Task: estimate the r²SCAN result for Ni2LiP2 in I4/mmm.
Answer: K0 132 GPa

Q: What does r²SCAN give for WEr2O6 in P2/c?
A: The K0 is 178 GPa.

Task: estimate the r²SCAN result for HoFe6Ge6 in Cmcm.
Answer: K0 130 GPa

Q: What does r2SCAN+rVV10 give for Zn12Mg5La2 in R-3m?
A: The K0 is 68 GPa.

Q: What does r²SCAN give for barytocalcite barium calcium carbonate?
A: The K0 is 63 GPa.
As measured, it has a bulk modulus of 57 GPa (barytocalcite, monoclinic, single crystal, 300 K, high-pressure single-crystal and powder XRD).

Task: estimate the r²SCAN result for half-Heusler CoNbSb.
Answer: K0 168 GPa

Task: estimate the r²SCAN result for dysprosium manganite in P63cm.
Answer: K0 171 GPa
Measurements on DyMnO3 (orthorhombic perovskite, Pnma) find a bulk modulus of 170 GPa (300 K, synchrotron powder XRD in diamond anvil cell).

Task: estimate the r2SCAN+rVV10 result for BaSiP2 in I-42d.
Answer: K0 60 GPa

Q: What does r²SCAN give for Hf2MoTl in Fm-3m?
A: The K0 is 146 GPa.

Task: estimate the r²SCAN result for SnCuSc in P63mc.
Answer: K0 93 GPa

Task: estimate the r²SCAN result for SnZr2Sc in Cmcm.
Answer: K0 92 GPa

Task: estimate the r²SCAN result for VCa2N3 in C2/c.
Answer: K0 103 GPa

Q: What does r²SCAN give for Ir3Ho2Dy2 in R-3m?
A: The K0 is 114 GPa.

Q: What does r²SCAN give for Ga3Zr2C4 in P63/mmc?
A: The K0 is 185 GPa.

Task: estimate the r²SCAN result for PdNa2Se2 in Cmc21.
Answer: K0 36 GPa

Q: What does r²SCAN give for OsZn15O16 in P1?
A: The K0 is 134 GPa.

Task: estimate the r²SCAN result for Mg7GeSb8F40 in P1.
Answer: K0 41 GPa

Q: What does r2SCAN+rVV10 give for InCuSiS4 in I-4?
A: The K0 is 49 GPa.

Task: estimate the r2SCAN+rVV10 result for HfSe in P-6m2.
Answer: K0 140 GPa

Task: estimate the r2SCAN+rVV10 result for C4S2F12 in P21/c.
Answer: K0 15 GPa

Task: estimate the r2SCAN+rVV10 result for GaSiTe in R-3m.
Answer: K0 35 GPa

Q: What does r²SCAN give for AlGaN2 in P3m1?
A: The K0 is 204 GPa.

Task: estimate the r2SCAN+rVV10 result for ScIr2Ga7 in I4/mmm.
Answer: K0 116 GPa

Task: estimate the r²SCAN result for ZrSc15Bi16S48 in R3.
Answer: K0 64 GPa